First-principles data

monoclinic Ti₂RuFeO₆ (space group Cm) was studied in MACE-MPA-0 (machine-learned potential) (remark: doubtful: it relaxed to a cell whose proportions differ from the given one's by over 8%), where its volume equals 14.8 Å³/atom.
hexagonal TiCu₂Al (space group P6₃/mmc) (biaxial ε∥ = +0.75%, (0001) plane) was studied in r²SCAN-L, where its volume equals 14.2 Å³/atom. As measured, unstrained TiCu2Al (Fm-3m) has a volume of 13.66 Å³/atom (diffraction).
SrRhAg2F8 (space group I-4m2) (at 4 GPa) was studied in r2SCAN meta-GGA, where its volume equals 13.1 Å³/atom.
zircon-type lutetium orthovanadate was studied in PBEsol+U, where its volume equals 12.8 Å³/atom. Experimentally, LuVO4 (I41/amd) has a volume of 12.80 Å³/atom (298 K, diffraction).
Within r²SCAN+D3(BJ), monoclinic Y₃Sc₂SiTe₅ (space group C2/m) (biaxial ε∥ = -0.8%, (010) plane) is found to have a volume of 28.7 Å³/atom.
monoclinic Cu₂ZnTiS₂Se₂ (space group C2) was studied in r2SCAN meta-GGA, where its volume equals 20.3 Å³/atom.
orthorhombic YGe₃ (space group Cmcm) (under 6 GPa pressure) was studied in DFT (PBEsol), where its volume equals 18.8 Å³/atom.
Within r2SCAN meta-GGA, orthorhombic Cd₄AsSe₂I (space group Aem2) is found to have a volume of 31.2 Å³/atom.
BaCdGeS4 (space group P21/m) was studied in r2SCAN meta-GGA, where its volume equals 25.3 Å³/atom.
orthorhombic TaRuAl (space group Amm2) was studied in DFT (PBEsol), where its volume equals 15.2 Å³/atom.
Within PET-OMAD-S (machine-learned potential), monoclinic HfSn₂NbS₈ (space group C2/m) is found to have a volume of 22.6 Å³/atom.
tetragonal SrMnP (space group P4/nmm) was studied in DFT (PBEsol), where its volume equals 21.5 Å³/atom.
B-type Sc2O3 (space group C2/m) (at 3 GPa) was studied in r²SCAN+D3(BJ), where its volume equals 10.8 Å³/atom. Experimentally, Sc2O3 (Ia-3) at ambient pressure has a volume of 11.92 Å³/atom (diffraction).
tetragonal CsCuBr₂ (space group P4/nmm) was studied in DFT (PBEsol), where its volume equals 30.3 Å³/atom.
tetragonal BaCu₂O₂ (space group I4₁/amd) (uniaxial strain ε = +3% along [001]) was studied in SevenNet-l3i5 (machine-learned potential), where its volume equals 17.1 Å³/atom. Measurements on unstrained BaCu2O2 (I41/amd) find a volume of 16.48 Å³/atom (diffraction).
Within PET-OMat-S (machine-learned potential), tetragonal FePt₂Cd (space group P4/mmm) is found to have a volume of 15.8 Å³/atom.
LaYAsSb (space group R3m) was studied in OFR2, where its volume equals 28.8 Å³/atom.
2H-niobium diselenide (uniaxial strain ε = +4.5% along [11̄00]) was studied in rVV10, where its volume equals 23.6 Å³/atom. Experimentally, unstrained NbSe2 (P63/mmc) has a volume of 21.44 Å³/atom (diffraction).
Within SevenNet-l3i5 (machine-learned potential), AuAg4 (space group Immm) is found to have a volume of 18.1 Å³/atom.
D019 Fe₃Ga (biaxial ε∥ = -2%, (0001) plane) was studied in DFT (PBEsol), where its volume equals 11.2 Å³/atom. Experimentally, unstrained Fe3Ga (Pm-3m) has a volume of 12.67 Å³/atom (diffraction).
Within r2SCAN meta-GGA, cubic Ta₂MoMn (space group Fm3̄m) is found to have a volume of 15.5 Å³/atom.
Within DFT (PBEsol), HgCr2O4 (space group I41/amd) (-3% biaxial strain in the (100) plane) is found to have a volume of 11.2 Å³/atom. In the lab, unstrained HgCr2O4 (Fd-3m) shows a volume of 11.53 Å³/atom (293 K, diffraction).
Within DFT (PBEsol), Hg3Zn2Se5 (space group Cm) (+2% uniaxial strain along [100]) is found to have a volume of 26.3 Å³/atom.
monoclinic antimony pentoxide (space group C2/c) was studied in SevenNet-0 (machine-learned potential), where its volume equals 12.0 Å³/atom. As measured, Sb2O5 (C2/c) has a volume of 11.37 Å³/atom (diffraction).